DFT results

According to r2SCAN, Rh$_{9}$SrY$_{2}$ (R$\bar{3}$m, #166) has a V/N of 17.4 A^3/atom.
According to r2SCAN+U, Ba$_{2}$CoGe$_{2}$O$_{7}$ (C2/c, #15) has a V/N of 16.0 A^3/atom. In experiments on Ba2CoGe2O7 (P-421m), the volume is 16.32 Å³/atom (300 K, diffraction).
At the r2SCAN level, NbNiB2 (Pnma) shows a V/N of 9.6 A^3/atom.
According to r2SCAN+D4, tetraphosphorus nonasulfide (P2$_{1}$/m, #11) (treated as non-magnetic) has a V/N of 27.4 A^3/atom. As measured, P4S9 (P21/c) has a volume of 25.03 Å³/atom (diffraction).
At the r2SCAN level, cobalt blue (CoAl$_{2}$O$_{4}$) shows a V/N of 9.5 A^3/atom.
At the r2SCAN level, Sn$_{2}$YZn (P4/nmm, #129) shows a V/N of 23.2 A^3/atom.
According to r2SCAN, EuCoGe3 (I4mm) has a V/N of 18.1 A^3/atom.
According to r2SCAN, C15 Ni$_{2}$Y has a V/N of 15.1 A^3/atom. Experiment gives it a volume of 15.43 Å³/atom (diffraction).
At the r2SCAN level, kagome Fe$_{3}$Sn$_{2}$ (R$\bar{3}$m, #166) shows a V/N of 16.4 A^3/atom.
According to r2SCAN+rVV10, 2H-niobium(IV) sulfide (P6$_{3}$/mmc, #194) has a V/N of 19.6 A^3/atom.
At the r2SCAN level, Cu$_{3}$Ga (P6$_{3}$/mmc, #194) shows a V/N of 12.1 A^3/atom.
At the r2SCAN level, Cr$_{3}$NPd (P$\bar{4}$m2, #115) shows a V/N of 12.6 A^3/atom.
According to r2SCAN+rVV10, In2AlAsSe2S (Cm) has a V/N of 27.0 A^3/atom.
According to r2SCAN, MgPd4Au4 (I4/mmm) has a V/N of 16.1 A^3/atom.
According to r2SCAN, Ga$_{2}$GeSe (I$\bar{4}$2d, #122) has a V/N of 23.8 A^3/atom.
According to r2SCAN+U, MoO$_{2}$Sc (C2/c, #15) has a V/N of 14.0 A^3/atom.